{"formula": "Hf8SrC2N8", "sg": "P2/c", "case": "He_i", "xc": "DFT-r2SCAN", "remark": "in a cell of 38 atoms", "interstitial helium binding energy [eV]": -0.20, "volume change on inserting one He atom [Å^3]": 1.1}
{"formula": "MoHf2C3", "sg": "P-3m1", "case": "NSP calculation", "xc": "DFT-r2SCAN", "theoretical Eg [eV]": 0.00}
{"formula": "Al4Ni14Co26PrLiB12", "sg": "R3m", "xc": "DFT-r2SCAN", "remark": "4f moments left out", "largest atomic magnetic moment [Bohr magnetons]": 1.61, "modulus of the electron spin polarization P(EF) [%]": 34, "E(lowest non-FM order) − E(FM) [meV per magnetic atom]": 28}
{"formula": "YTlSe2", "sg": "P-3m1", "xc": "HSE06+D3", "ΔHf [eV per atom]": -1.55}
{"formula": "Os4AlGaPd2As4Te6", "sg": "P-1", "xc": "DFT-HSE06", "theoretical lowest direct bandgap [eV]": 0.97}
{"formula": "Mn3As2O8", "sg": "P4_332", "xc": "r²SCAN+U", "mean atomic volume [Å3/atom]": 11.8, "experiment": "Mn3As2O8 (P21/c): volume 13.01 Å³/atom (293 K, diffraction)"}
{"formula": "ReW7Si4", "sg": "C2", "xc": "DFT-r2SCAN", "E_ads of H2O (r2SCAN) [eV]": -1.08, "E_ads of NH3 (r2SCAN) [eV]": -1.59, "r2SCAN adsorption energy difference (H2O minus NH3) [eV]": 0.51}
{"formula": "PtGeSe", "sg": "P2_13", "xc": "DD-RSH-CAM with spin-orbit coupling", "theoretical DD-RSH-CAM minimum direct gap minus fundamental gap [eV]": 0.48}
{"formula": "Al8ZnPt5Ni5Ti", "sg": "I-4", "xc": "DFT-r2SCAN", "magnetization M [μB per atom]": 0.00}
{"formula": "beta-MoO3", "sg": "P21/c", "xc": "r²SCAN+U", "mean atomic volume [Å3/atom]": 13.2, "experiment": "MoO3 (Pnma): volume 12.69 Å³/atom (diffraction)"}
{"formula": "NiK2Te2", "sg": "Immm", "xc": "the study of doping limits (r²SCAN+rVV10, against HSE06's band edges)", "p-type doping limit above the VBM [eV]": -0.83, "n-type doping limit (E_CBM − EF) [eV]": 0.33}
{"formula": "AgPt6Hf", "sg": "R3m", "xc": "DFT-r2SCAN", "ΔHf [eV per atom]": -0.58}